DFT results

SevenNet-0 (machine-learned potential) run on Hf2NbCN2 [P-3m1] finished: Voigt–Reuss–Hill shear modulus = 96.05 GPa, Hill-averaged Young's modulus = 260.7 GPa, c11 = 430.6 GPa, c12 = 232.8 GPa, c13 = 253.8 GPa, c33 = 390.7 GPa
CHGNet 0.3.0 (machine-learned potential) run on BaCd2P2 [P-3m1] finished: Voigt–Reuss–Hill shear modulus = 10.18 GPa, Hill-averaged Young's modulus = 27.80 GPa, c11 = 54.31 GPa, c12 = 31.79 GPa, c13 = 25.99 GPa, c33 = 40.45 GPa
PET-OMAD-S (machine-learned potential) run on rock-salt zirconium carbide finished: Voigt–Reuss–Hill shear modulus = 141.1 GPa, Hill-averaged Young's modulus = 351.3 GPa, c11 = 493.0 GPa, c12 = 97.92 GPa, c44 = 112.3 GPa, Poisson's ratio (Hill) = 0.245 [expt.: shear modulus 172 GPa (single crystal, 298 K, carbon-deficient, C/Zr 0.94-0.89), Young's modulus 400 GPa (298 K), C11 472 GPa (single crystal, 298 K, carbon-deficient, ZrC0.89 to ZrC0.94), C12 98.7 GPa (rock salt, single crystal), C44 159.3 GPa (rock salt, single crystal), Poisson's ratio 0.2]
MACE-MPA-0+D3(BJ) (machine-learned potential) run on BaAl2ZrO6 [P4/mmm] finished: Voigt–Reuss–Hill shear modulus = 117.0 GPa, Hill-averaged Young's modulus = 289.3 GPa, c11 = 303.0 GPa, c12 = 154.7 GPa, c13 = 102.5 GPa, c33 = 323.4 GPa
MACE-MPA-0 (machine-learned potential) run on SrTiRu2Si2 [P4mm] finished: Voigt–Reuss–Hill shear modulus = 27.82 GPa, Hill-averaged Young's modulus = 73.64 GPa, c11 = 163.7 GPa, c12 = 71.12 GPa, c13 = 48.73 GPa, c33 = 60.22 GPa
PET-OMat-S (machine-learned potential) run on Sc3GaC [Pm-3m] finished: Voigt–Reuss–Hill shear modulus = 82.73 GPa, Hill-averaged Young's modulus = 193.8 GPa, c11 = 218.6 GPa, c12 = 38.21 GPa, c44 = 78.09 GPa, Poisson's ratio (Hill) = 0.172
MACE-MPA-0 (machine-learned potential) run on V2WTa2C5 [R-3m] finished: Voigt–Reuss–Hill shear modulus = 169.2 GPa, Hill-averaged Young's modulus = 436.5 GPa, c11 = 563.8 GPa, c12 = 206.6 GPa, c13 = 266.2 GPa, c33 = 504.7 GPa
PET-OMAD-S (machine-learned potential) run on InGaB2N4 [P3m1] finished: Voigt–Reuss–Hill shear modulus = 77.84 GPa, Hill-averaged Young's modulus = 208.5 GPa, c11 = 269.1 GPa, c12 = 200.2 GPa, c13 = 110.8 GPa, c33 = 612.3 GPa
SevenNet-l3i5 (machine-learned potential) run on Mg2SnPCl3 [P4/mmm] finished: Voigt–Reuss–Hill shear modulus = 26.38 GPa, Hill-averaged Young's modulus = 69.31 GPa, c11 = 112.9 GPa, c12 = 35.47 GPa, c13 = 34.80 GPa, c33 = 122.9 GPa
PBEsol run on Bi2AlFeO6 [R3] (remark: not the ground state) finished: Voigt–Reuss–Hill shear modulus = 55.34 GPa, Hill-averaged Young's modulus = 144.8 GPa, c11 = 255.6 GPa, c12 = 131.7 GPa, c13 = 58.94 GPa, c33 = 173.7 GPa
PBEsol run on ScAl3C3 [P63/mmc] finished: Voigt–Reuss–Hill shear modulus = 141.5 GPa, Hill-averaged Young's modulus = 333.8 GPa, c11 = 378.2 GPa, c12 = 109.3 GPa, c13 = 71.58 GPa, c33 = 314.0 GPa
LDA run on Sc2InAlN4 [P2/m] finished: Voigt–Reuss–Hill shear modulus = 137.4 GPa, Hill-averaged Young's modulus = 342.8 GPa, Poisson's ratio (Hill) = 0.248, polycrystalline longitudinal elastic wave velocity vl = 8.537 km/s, S-wave velocity of the polycrystalline material = 4.945 km/s
optB88-vdW run on InGaAlSb3 [P3m1] finished: Voigt–Reuss–Hill shear modulus = 23.80 GPa, Hill-averaged Young's modulus = 59.95 GPa, c11 = 75.92 GPa, c12 = 26.28 GPa, c13 = 21.32 GPa, c33 = 84.57 GPa
SevenNet-l3i5 (machine-learned potential) run on AlInGa2O6 [R3] finished: Voigt–Reuss–Hill shear modulus = 84.83 GPa, Hill-averaged Young's modulus = 221.2 GPa, c11 = 341.8 GPa, c12 = 159.1 GPa, c13 = 103.8 GPa, c33 = 289.2 GPa
PET-OMat-S (machine-learned potential) run on Mn3Ni3Cd2C2 [P4mm] finished: Voigt–Reuss–Hill shear modulus = 62.94 GPa, Hill-averaged Young's modulus = 162.9 GPa, c11 = 223.0 GPa, c12 = 90.95 GPa, c13 = 78.16 GPa, c33 = 245.3 GPa
MACE-MPA-0+D3(BJ) (machine-learned potential) run on InGaSb2 [P3m1] finished: Voigt–Reuss–Hill shear modulus = 21.41 GPa, Hill-averaged Young's modulus = 55.98 GPa, c11 = 77.37 GPa, c12 = 38.72 GPa, c13 = 27.07 GPa, c33 = 94.72 GPa